Simulation summary

Compound, Space group, System, Method, Remark, Result, experiment
Ta₅V₅N₁₂, "P321, no. 150", -, WC, -, density of states within about 0.4 eV of the Fermi level 0.318 states/eV per atom; spin polarisation near the Fermi level 56.81 %; largest spin moment on one atom 0.899 μB, -
TiGeO₄, "F4̄3m, no. 216", -, DFT (PBEsol), -, lowest optical phonon at the zone centre (negative if imaginary) -55.86 cm⁻¹, -
cubic perovskite strontium titanium trioxide, -, -, GW (G0W0@PBE), -, calculated smallest direct gap 3.767 eV, "smallest direct gap 3.75 eV (cubic perovskite, Γ-Γ)"
Y₂CoAl₈, "P4/mmm, no. 123", -, DFT (PBE), -, formation energy -0.46 eV per atom, -
CrZrHfN3, I4mm, on the lattice of CrTiHfN3, DFT (PBEsol), -, calculated band gap 0.00 eV, -
ordered Ge₀.₇₅Si₀.₂₅O₂, "R3̄, no. 148", -, DFT (PBEsol), -, volume 8.3 Å³ per atom, -
MnFePd₃Ni₃, "P4̄m2, no. 115", -, PET-OMat-S (machine-learned potential), -, lowest optical phonon at the zone centre (negative if imaginary) 108.0 cm⁻¹, -
PdSn₄, "Ccce, no. 68", "under biaxial strain of -2.25% in the (100) plane, other dimensions fixed", r2SCAN+rVV10, -, calculated band gap 0.00 eV, -
LaPdBiSb, "P4/nmm, no. 129", -, DFT (PBE), -, density 8.837 g/cm³; mean distance to the nearest neighbour 3.017 Å; lattice constant a 4.624 Å; lattice constant c 10.13 Å; mean distance from the Pd site to its 12 nearest neighbours 3.109 Å, -
SrPtSb, "P6̄m2, no. 187", under biaxial strain of +1.5% in the (0001) plane, DFT (r2SCAN), doubtful, energy relative to the unstrained cell 7.555 meV/atom, -
Ca₃W₂O₉, "R3̄c, no. 167", -, DFT (LDA), -, volume 11.8 Å³ per atom, -
YNbO₄ (yttrium orthoniobate), "P4̄m2, no. 115", -, DFT (PBE), doubtful, mean electron effective mass 0.61 electron masses, -
TaNbO₅, "P1, no. 1", "67% unlike-species pairs, P1 ordering", hybrid DFT (HSE06), doubtful: it includes the strain energy of another functional's geometry, energy relative to the Pm order -11.07 meV/atom, -
W2SeTe3, P-6m2, -, DFT (LDA), doubtful, hole mass (harmonic mean over directions) 0.699 m_e, -
BaHgPbSe₃, "P6̄, no. 174", -, DFT (PBEsol), -, hole mass (harmonic mean over directions) 0.867 m_e, -
Au₂ZnSnO₄, "P3̄m1, no. 164", -, DFT (PBE), -, density of states within about 0.2 eV of the Fermi level 0.681 states/eV per atom, -
ordered In₀.₁₂₅Ga₀.₇₅Al₀.₁₂₅N, "Pm, no. 6", -, HSE06@PBE, -, calculated band gap 2.72 eV, -
α-LiGaO2, R-3m, -0.5% uniaxial strain along [0001], PBE0@PBE, -, calculated smallest direct gap 6.626 eV, unstrained LiGaO2 (Pna21): band gap 5.2 eV
InS (indium(II) sulfide), "C2/m, no. 12", under biaxial strain of +1% in the (010) plane, DFT (LDA), -, "energy relative to the unstrained cell 1.476 meV/atom; mean in-plane stress, positive in tension 1.053 GPa", -
Ba3ZrTi2O9, P4mm, "+3% uniaxial strain along [100], other dimensions held", optB88-vdW, -, calculated band gap 1.72 eV, -
MgSn₃Zn₂O₆, "Pm, no. 6", "under biaxial strain of -1.5% in the (001) plane, other dimensions fixed", MACE-MPA-0+D3(BJ) (machine-learned potential), -, "energy relative to the unstrained cell 3.326 meV/atom; mean in-plane stress, positive in tension -2.434 GPa", -
ordered PbSe₀.₅Te₀.₅, "P3m1, no. 156", -, PET-OMat-S (machine-learned potential), -, volume 40.9 Å³ per atom, -
MoCl, R-3m, -, PBE+D3(BJ), -, "resistivity times mean free path, ρλ (in the basal plane) 9.837 10⁻¹⁶ Ω m²; resistivity times mean free path, ρλ (along c) 69.93 10⁻¹⁶ Ω m²", -
NbRu₂, "Fd3̄m, no. 227", -, PET-MAD-S 1.6 (machine-learned potential), without LO-TO splitting, highest zone-center phonon frequency 312 cm⁻¹, -
CrB-type HfAl, -, -, DFT (PBE), -, formation energy -0.42 eV per atom, formation enthalpy -79.79 kJ/mol (direct synthesis calorimetry)
PbSnO₃ (lead metastannate), "P4mm, no. 99", -, DFT (r2SCAN), -, formation energy -1.56 eV per atom, -
InSb₃Se₂Te₄, "Cm, no. 8", -, PBE+D3(BJ), -, volume 29.5 Å³ per atom, -
La2TiFeO6, P4/mmm, -, hybrid DFT (HSE06), -, calculated band gap 0.00 eV, -
B₅P₄Sb, "Imm2, no. 44", -, revPBE+D3(BJ), doubtful: it includes the strain energy of another functional's geometry, formation energy -0.25 eV per atom, -
baddeleyite-type hafnium(IV) oxide, -, -, GW (G0W0@PBE), -, calculated band gap 5.71 eV, band gap 5.8 eV (monoclinic)
gamma-copper monobromide, -, -, DFT (PBEsol), -, volume 22.1 Å³ per atom, volume 23.03 Å³/atom (diffraction)
Rb₂GeSe₃, "C2/m, no. 12", "ε_[001] = -0.8%, uniaxial", DFT (PBEsol), -, "hole mass (harmonic mean over directions) 1.452 m_e; energy relative to the unstrained cell 0.251 meV/atom; uniaxial stress, positive in tension -0.166 GPa", -